Calculated properties

Compound & Symmetry & System & Functional & V/N [A^3/atom] & experiment \\
\hline
HgSc2O4 & C2/m, monoclinic & - & DFT (r2SCAN) & 14 & - \\
SiHClF2 & Cmc21 & - & optB86b-vdW & 18 & - \\
RbAg3Se2 & P-3m1, trigonal & - & HSEsol & 31 & RbAg3Se2 (C2/m): volume 24.75 Å³/atom (diffraction) \\
LiBiFe2O6 & Fdd2, orthorhombic & - & r2SCAN+U & 12 & - \\
KLaF4 & P3, trigonal & non-spin-polarized & DFT (PBE) & 16 & - \\
NpVB4 & Cmmm, orthorhombic & - & DFT (r2SCAN) & 10 & - \\
Ba2TaMoO6 & Fm-3m, cubic & - & hybrid DFT (HSE06) & 14 & - \\
double perovskite Ba2MnWO6 & - & - & r2SCAN+rVV10 & 14 & - \\
Lu6NiPdSn & Immm & - & DFT (r2SCAN) & 24 & - \\
K2LaBiSe4 & P2/m & - & r2SCAN+rVV10 & 31 & - \\
CsZn4As3 & P4/mmm, tetragonal & - & r2SCAN+rVV10 & 23 & volume 23.08 Å³/atom (200 K, diffraction) \\
CsFe2O3F & P6322, hexagonal & - & DFT (r2SCAN) & 19 & - \\
MoSBr & F-43m, cubic & - & r2SCAN+rVV10 & 21 & - \\
VO(PO4) & P-1, triclinic & - & r2SCAN+rVV10 & 11 & VO(PO4) (Pnma): volume 11.87 Å³/atom (diffraction) \\
FrFeF4 & P4/mmm, tetragonal & - & r2SCAN+U & 17 & - \\
CdFeS2 & P-4m2 & - & DFT (r2SCAN) & 22 & - \\
LaOI & P4/nmm, tetragonal & - & DFT (r2SCAN) & 28 & volume 26.12 Å³/atom (diffraction) \\
NbFe4Al5 & C2/m & - & DFT (PBEsol) & 13 & - \\
BaSr(CO3)2 & R3m, rhombohedral & - & r2SCAN+rVV10 & 14 & - \\
RbCuSb2Se2S2 & Cmcm & - & r2SCAN+rVV10 & 25 & - \\
CsSn2 & P63/mmc, hexagonal & - & DFT (r2SCAN) & 42 & - \\
BaZn2Al2 & I4/mmm, tetragonal & - & DFT (r2SCAN) & 22 & - \\
LaGaOS2 & Pbcm, orthorhombic & - & DFT (r2SCAN) & 19 & - \\
TiMn5Cu3Sn & Cm & - & r2SCAN+rVV10 & 14 & - \\
BiVO4 & P21/m, monoclinic & - & DFT (PBE) & 16 & BiVO4 (Pbcn): volume 13.51 Å³/atom (diffraction) \\
La4P3 & R-3m, rhombohedral & - & r2SCAN+rVV10 & 31 & - \\
Cs2AgAsCl6 & P4mm, tetragonal & - & r2SCAN+rVV10 & 28 & - \\
FeCl2 & R-3 & - & DFT (PBE) & 23 & FeCl2 (R-3m): volume 21.91 Å³/atom (diffraction) \\
BiZnO2I & P4mm, tetragonal & - & r2SCAN+rVV10 & 20 & - \\
AsCl5 & P-43m, cubic & - & r2SCAN+rVV10 & 31 & - \\
MoReB & P4/mbm, tetragonal & - & DFT (PBE) & 12 & - \\
LaIr2Sn2 & P4/nmm, tetragonal & - & DFT (r2SCAN) & 22 & - \\